1. pyrite-type PbO$_{2}$, under biaxial strain of +1% in the (001) plane: WC atomic volume 13.6 Å³/atom [lab value: unstrained PbO2 (P42/mnm): volume 13.87 Å³/atom (diffraction)]
2. hexagonal PdY$_{8}$ (P-62m), under biaxial strain of -0.8% in the (0001) plane: MACE-MPA-0 (machine-learned potential) atomic volume 30.0 Å³/atom
3. monoclinic V$_{2}$TaHfC$_{4}$ (C2/m): DFT-r2SCAN atomic volume 10.4 Å³/atom
4. cubic Al$_{3}$Pu (Pm-3m): MACE-MPA-0 (machine-learned potential) atomic volume 19.5 Å³/atom
5. tetragonal NiCs$_{2}$Br$_{5}$ (P4/mmm): DFT-r2SCAN atomic volume 37.3 Å³/atom
6. orthorhombic Ti$_{5}$C$_{2}$N$_{3}$ (Immm), under biaxial strain of -3% in the (001) plane: DFT-HSE06 atomic volume 9.2 Å³/atom
7. rhombohedral NiPt$_{2}$Ge$_{3}$ (R3m): r2SCAN+rVV10 atomic volume 16.7 Å³/atom
8. TiWPt2Si2 (P21/m): PET-OMat-S (machine-learned potential) atomic volume 14.8 Å³/atom
9. fcc Pd: DFT-r2SCAN atomic volume 15.0 Å³/atom [lab value: volume 14.75 Å³/atom (diffraction)]
10. PbHgTe2 (C2/m): DFT-r2SCAN atomic volume 31.7 Å³/atom
11. rhombohedral PtN$_{2}$O$_{2}$ (R-3m): vdW-DF3-opt2 atomic volume 13.6 Å³/atom
12. tetragonal CdAuAgSiSe$_{4}$ (I-4): WC atomic volume 25.0 Å³/atom
13. Ba3Nb2TiO9 (P-3m1), at 5 GPa: DFT-r2SCAN atomic volume 13.1 Å³/atom
14. Ba7AlBi2O2 (I4/mmm): DFT-PBEsol atomic volume 33.9 Å³/atom
15. tetragonal HgLiTlTe$_{2}$ (I-4m2): DFT-HSE06 atomic volume 30.4 Å³/atom
16. tetragonal ZnRuY$_{2}$C (P4/mmm), under biaxial strain of +1% in the (100) plane: optPBE-vdW atomic volume 19.5 Å³/atom
17. rhombohedral Y$_{3}$La$_{5}$Sb$_{8}$ (R-3m), under biaxial strain of +0.75% in the (0001) plane: vdW-DF3-opt1 atomic volume 32.2 Å³/atom
18. BaLa2Pt (R-3m): vdW-DF-cx atomic volume 36.8 Å³/atom
19. tetradymite-type Bi$_{2}$Se$_{2}$Te, uniaxially strained by +1.2% along [0001]: rVV10 atomic volume 32.0 Å³/atom [lab value: unstrained Bi2Se2Te (R-3m): volume 29.43 Å³/atom (diffraction)]
20. tetragonal Pb$_{2}$GeO$_{4}$ (I4/mmm): vdW-DF-C09 atomic volume 13.8 Å³/atom
21. tetragonal Hg$_{2}$STe (I-42d): PET-MAD-S 1.6+D3(BJ) (machine-learned potential) atomic volume 29.9 Å³/atom
22. orthorhombic PtTi$_{2}$SiGe (Pmc2$_{1}$): DFT-r2SCAN atomic volume 15.2 Å³/atom
23. orthorhombic Al$_{4}$Au$_{2}$PtPdSr$_{2}$ (Amm2): DFT-HSE06 atomic volume 21.0 Å³/atom
24. triclinic Ge$_{4}$RuP$_{4}$ (P1), uniaxially strained by -0.75% along [100]: MACE-MPA-0+D3(BJ) (machine-learned potential) atomic volume 17.9 Å³/atom
25. tetragonal Mo$_{8}$NbTa (P4/m), under biaxial strain of +1% in the (100) plane: DFT-PBEsol atomic volume 15.9 Å³/atom
26. tetragonal GaInAu$_{2}$Pt$_{4}$ (P4/mmm): BEEF-vdW atomic volume 17.0 Å³/atom
27. trigonal Ni$_{2}$CeMgP$_{2}$ (P-3m1): DFT-r2SCAN atomic volume 15.6 Å³/atom
28. tetragonal ZnRu$_{4}$V$_{2}$Si (P4/nmm), under biaxial strain of +3% in the (100) plane: MACE-MPA-0 (machine-learned potential) atomic volume 13.8 Å³/atom
29. Ga2TeSe (P63mc): DFT (LDA) atomic volume 26.2 Å³/atom
30. monoclinic Ti$_{2}$ZrSe$_{6}$ (C2/m): r2SCAN+D3(BJ) atomic volume 23.8 Å³/atom
31. tetragonal WZnO$_{4}$ (I4$_{1}$/a): SevenNet-l3i5 (machine-learned potential) atomic volume 11.9 Å³/atom [lab value: WZnO4 (P2/c): volume 11.07 Å³/atom (293 K, diffraction)]
32. Ga3Al2As5 (I-4m2), -2% biaxial strain in the (001) plane: DFT-r2SCAN atomic volume 22.3 Å³/atom